First-principles data

compound  space group  case  functional  remark  result  measured
RuCo3Si4  No. 123  -  PBEsol  -  lattice constant a 5.537 Å; lattice constant c 2.855 Å  -
CaScPt2Ga2  No. 164  (11-20) surface, 8.7 Å film  optB88-vdW  -  work function 4.05 eV  -
Sc8Hf2Zr  No. 2  (110) surface, 8.6 Å film  HSE06  -  density of states within about 0.2 eV of the Fermi level 1.084 states/eV per atom  -
KMg4Sb3  P4/mmm  neutral Sb vacancy (8-fold site), 32-atom cell  LDA  -  theoretical gap between filled and empty levels 0.000 eV  -
EuZnSbF  -  (100) slab, about 8 Å thick  HSEsol  -  theoretical band gap 0.91 eV  -
MnRuBi3P  Pm  -  vdW-DF-cx  not the ground state  density of states within about 0.4 eV of the Fermi level 0.662 states/eV per atom; spin polarisation near the Fermi level -16.50 %; largest spin moment on one atom 3.567 μB  -
CdSeO4  No. 31  -  LAK  doubtful: it includes the strain energy of another functional's geometry  energy of formation -1.11 eV/atom  CdSeO4 (phase not stated): formation enthalpy = -151.3 kcal/mol (298 K)
NbV2Ga2  P4/mbm  Fe substituting for V, 1 in 12  HSE06  -  density of states within about 0.4 eV of the Fermi level 0.357 states/eV per atom; spin polarisation near the Fermi level -37.69 %; net spin moment of the cell 9.561 μB; largest spin moment on one atom 2.943 μB  -
ilmenite-type NiTiO3  -  -  HSE12s  not the ground state  theoretical widest gap near the Fermi level 4.880 eV; theoretical gap between filled and empty levels 4.880 eV; largest spin moment on one atom 1.798 μB  ordered moment = 2.25 μB (for Ni)
Ti2RuAu  No. 123  -  r2SCAN  -  volume 15.7 Å³/atom  -
Y4GaTeSe2  No. 10  Al_Ga, 1 in 4  PBEsol  -  substitution energy 0.89 eV  -
Ag4Sb3AsSe4  No. 6  -  WC  doubtful: it includes the strain energy of another functional's geometry  energy of formation -0.02 eV/atom  -